## CdHgSeTe in P3m1, no. 156
GGA-PBE results
c44: 10.96 GPa
Poisson's ratio νH in the Hill approximation: 0.347
polycrystalline longitudinal elastic wave velocity vl: 2.929 km/s
speed of sound (shear waves, polycrystal): 1.417 km/s
Debye temperature (elastic): 147.4 K

## Mg3NH3 in Pm-3m
GGA-PBEsol results
c44: 74.52 GPa

## Bi2Te3 in R-3m
SevenNet-l3i5+D3(BJ) (machine-learned potential) results
c44: 24.57 GPa
Poisson's ratio νH in the Hill approximation: 0.304
experimental value: C44 = 25 GPa (Brillouin scattering near the c axis)

## Al6C3O2 in R-3m, no. 166
MACE-MPA-0 (machine-learned potential) results
c44: 51.68 GPa

## wurtzite InN in P63mc
GGA-PBEsol results
remark: doubtful
c44: 46.38 GPa
Poisson's ratio νH in the Hill approximation: 0.328
empirical Vickers hardness estimate: 7.906 GPa
polycrystalline longitudinal elastic wave velocity vl: 5.449 km/s
speed of sound (shear waves, polycrystal): 2.754 km/s
Debye temperature (elastic): 368.7 K
experimental value: Vickers hardness = 11.2 GPa, Debye temperature = 660 K (wurtzite, calorimetric, calorimetry); InN (P63mc): C44 = 55 GPa (film, grazing-incidence inelastic x-ray scattering)

## AgCu2La2 in P4/mbm, no. 127
MACE-MPA-0 (machine-learned potential) results
c44: 24.74 GPa
Poisson's ratio νH in the Hill approximation: 0.344
polycrystalline longitudinal elastic wave velocity vl: 3.328 km/s
speed of sound (shear waves, polycrystal): 1.625 km/s
Debye temperature (elastic): 189.0 K

## trigonal Te in P3221
PET-OMat-S+D3(BJ) (machine-learned potential) results
c44: 37.35 GPa
Poisson's ratio νH in the Hill approximation: 0.327
polycrystalline longitudinal elastic wave velocity vl: 2.846 km/s
speed of sound (shear waves, polycrystal): 1.443 km/s
Debye temperature (elastic): 150.5 K
experimental value: C44 = 31.2 GPa (trigonal, single crystal), Poisson's ratio = 0.33 (hexagonal), longitudinal speed of sound = 2610 m/s, transverse speed of sound = 1.41 km/s (polycrystal, 98% dense, ultrasonic pulse-echo), Debye temperature = 153 K (low temperature limit)

## LaLi2Sn in Fm-3m, no. 225
GGA-PBE results
c44: 27.41 GPa
Poisson's ratio νH in the Hill approximation: 0.226
polycrystalline longitudinal elastic wave velocity vl: 4.021 km/s
speed of sound (shear waves, polycrystal): 2.392 km/s
Debye temperature (elastic): 282.7 K

## C6Cr2Ta3Ti in P3, no. 143
SevenNet-0 (machine-learned potential) results
c44: 46.64 GPa
Poisson's ratio νH in the Hill approximation: 0.393
polycrystalline longitudinal elastic wave velocity vl: 5.120 km/s
speed of sound (shear waves, polycrystal): 2.153 km/s
Debye temperature (elastic): 325.6 K

## magnesium silicon arsenide in P3m1, no. 156
PET-OMAD-S (machine-learned potential) results
c44: 21.84 GPa
Poisson's ratio νH in the Hill approximation: 0.351
polycrystalline longitudinal elastic wave velocity vl: 4.578 km/s
speed of sound (shear waves, polycrystal): 2.194 km/s
Debye temperature (elastic): 255.0 K

## HgZn4Te5 in I-4m2
SevenNet-l3i5 (machine-learned potential) results
c44: 25.51 GPa

## HfN3Ti2 in P-3m1, no. 164
PET-MAD-S 1.6 (machine-learned potential) results
c44: 185.0 GPa
Poisson's ratio νH in the Hill approximation: 0.246
polycrystalline longitudinal elastic wave velocity vl: 7.173 km/s
speed of sound (shear waves, polycrystal): 4.164 km/s
Debye temperature (elastic): 633.1 K

## CPTa2 in P63/mmc, no. 194
PET-OMAD-S (machine-learned potential) results
c44: 200.1 GPa
Poisson's ratio νH in the Hill approximation: 0.261
polycrystalline longitudinal elastic wave velocity vl: 5.731 km/s
speed of sound (shear waves, polycrystal): 3.258 km/s
Debye temperature (elastic): 455.7 K

## CGe7Si6Sn2 in P3m1, no. 156
PET-OMat-S (machine-learned potential) results
c44: 25.72 GPa

## Co3PtSi4 in R3, no. 146
PET-OMat-S (machine-learned potential) results
c44: 70.67 GPa

## Ta2RuFe in P4/mmm
MACE-MPA-0 (machine-learned potential) results
c44: 78.52 GPa
Poisson's ratio νH in the Hill approximation: 0.369
polycrystalline longitudinal elastic wave velocity vl: 4.703 km/s
speed of sound (shear waves, polycrystal): 2.140 km/s
Debye temperature (elastic): 290.8 K

## gold
GGA-PBEsol results
c44: 35.68 GPa
Poisson's ratio νH in the Hill approximation: 0.434
polycrystalline longitudinal elastic wave velocity vl: 3.288 km/s
speed of sound (shear waves, polycrystal): 1.121 km/s
Debye temperature (elastic): 147.7 K
experimental value: C44 = 42 GPa (fcc), Poisson's ratio = 0.425 (300 K, fully annealed bulk), longitudinal speed of sound = 3240 m/s (293 K, hard-drawn), transverse speed of sound = 1.2 km/s (approximate), Debye temperature = 175 K (from electrical resistivity)

## Cd4GeO8Si in P3m1, no. 156
SevenNet-l3i5 (machine-learned potential) results
c44: 35.49 GPa
Poisson's ratio νH in the Hill approximation: 0.392
polycrystalline longitudinal elastic wave velocity vl: 4.659 km/s
speed of sound (shear waves, polycrystal): 1.964 km/s
Debye temperature (elastic): 273.1 K

## RuCoSi4 in R-3m
PET-OMat-S (machine-learned potential) results
c44: 67.81 GPa
Poisson's ratio νH in the Hill approximation: 0.371
polycrystalline longitudinal elastic wave velocity vl: 6.377 km/s
speed of sound (shear waves, polycrystal): 2.885 km/s
Debye temperature (elastic): 401.4 K

## O6SnSr2Zr in P4mm, no. 99
SevenNet-0 (machine-learned potential) results
c44: 27.43 GPa
Poisson's ratio νH in the Hill approximation: 0.323
polycrystalline longitudinal elastic wave velocity vl: 6.198 km/s
speed of sound (shear waves, polycrystal): 3.168 km/s
Debye temperature (elastic): 434.3 K

## Hg4Se5Sn in I4/mmm, no. 139
PET-OMat-S (machine-learned potential) results
c44: 17.46 GPa
Poisson's ratio νH in the Hill approximation: 0.339
polycrystalline longitudinal elastic wave velocity vl: 2.938 km/s
speed of sound (shear waves, polycrystal): 1.449 km/s
Debye temperature (elastic): 165.4 K

## CNSn2Ti4 in P-3m1, no. 164
PET-OMat-S (machine-learned potential) results
c44: 90.33 GPa

## Sn2CGe in P3m1
PET-OMAD-S (machine-learned potential) results
c44: 32.47 GPa

## HfN7Ti4V2 in R3m, no. 160
SevenNet-l3i5 (machine-learned potential) results
c44: 128.6 GPa

## IrNi3Si4 in R3, no. 146
MACE-MPA-0 (machine-learned potential) results
c44: 63.46 GPa
Poisson's ratio νH in the Hill approximation: 0.357
polycrystalline longitudinal elastic wave velocity vl: 5.742 km/s
speed of sound (shear waves, polycrystal): 2.710 km/s
Debye temperature (elastic): 398.3 K

## Ga3InN2Sb2 in R3m, no. 160
PET-MAD-S 1.6 (machine-learned potential) results
c44: 27.74 GPa
Poisson's ratio νH in the Hill approximation: 0.359
polycrystalline longitudinal elastic wave velocity vl: 4.103 km/s
speed of sound (shear waves, polycrystal): 1.927 km/s
Debye temperature (elastic): 236.0 K

## L12 InMg3
GGA-PBE results
c44: 19.23 GPa
Poisson's ratio νH in the Hill approximation: 0.295
polycrystalline longitudinal elastic wave velocity vl: 4.343 km/s
speed of sound (shear waves, polycrystal): 2.343 km/s
Debye temperature (elastic): 274.9 K

## Be5Zn in P6/mmm, no. 191, on the lattice of Be5Sc
PET-OMAD-S (machine-learned potential) results
c44: 79.86 GPa
Poisson's ratio νH in the Hill approximation: 0.173
polycrystalline longitudinal elastic wave velocity vl: 7.017 km/s
speed of sound (shear waves, polycrystal): 4.413 km/s
Debye temperature (elastic): 665.8 K

## AlGa3In2P6 in P3m1, no. 156
PET-MAD-S 1.6 (machine-learned potential) results
c44: 33.63 GPa

## Cu3Au-type InPt3
GGA-PBE results
c44: 81.92 GPa
Poisson's ratio νH in the Hill approximation: 0.352
polycrystalline longitudinal elastic wave velocity vl: 4.019 km/s
speed of sound (shear waves, polycrystal): 1.919 km/s
Debye temperature (elastic): 251.9 K
experimental value: Debye temperature = 272 K (Cu3Au type, calorimetric, extrapolated to 0 K)

## AgAlCo2 in P-6m2, no. 187
SevenNet-0 (machine-learned potential) results
c44: 47.58 GPa
Poisson's ratio νH in the Hill approximation: 0.331
polycrystalline longitudinal elastic wave velocity vl: 4.745 km/s
speed of sound (shear waves, polycrystal): 2.385 km/s
Debye temperature (elastic): 335.6 K

## NNi2V2 in P4/mmm, no. 123
SevenNet-0 (machine-learned potential) results
c44: 50.21 GPa